Computed values

## Mg2ZnO3 [Immm], -2% biaxial strain in the (010) plane
rigid-ion Morse (force field) results
volume: 9 Å³/atom

## NbSi4C3Ge2 [P3m1]
GFN1-xTB (tight binding) results
volume: 15 Å³/atom

## Co1 Cs2 F6 Na1 [Fm-3m, cubic], [111] axis strained uniaxially by -1%
DFT (PBEsol) results
volume: 16 Å³/atom

## B1 Ga1 P2 [R3m, rhombohedral]
DFT (PBEsol) results
volume: 16 Å³/atom

## Ba1 Ca1 O6 Ti2 [Fm-3m, cubic]
WC results
volume: 12 Å³/atom

## NaAuO2 [Cmcm]
DFT (PBEsol) results
volume: 15 Å³/atom

## willemite-II Si3N4 [I-43d], at 20 GPa
DFT (PBE) results
volume: 9 Å³/atom
expt.: Si3N4 (P63/m) at ambient pressure: volume 10.39 Å³/atom (150 K, diffraction)

## ordered Sn0.5Si0.5O2 [Cmmm, orthorhombic], (001) biaxial strain, ε = -3%
SCAN results
volume: 9 Å³/atom

## Cu1 Ga5 Se8 [P-42m, tetragonal]
DFT (PBE) results
volume: 25 Å³/atom

## Te8 W1 Zr1 [P422, tetragonal], [110] axis strained uniaxially by +1.6%
DFT (PBEsol) results
volume: 29 Å³/atom

## Rb3NaMg4F12 [Im-3m], +0.75% biaxial strain in the (111) plane
PET-OMat-S (machine-learned potential) results
volume: 14 Å³/atom

## ordered Cd0.6Hg0.4Te [I-4m2, tetragonal]
MS2 results
volume: 34 Å³/atom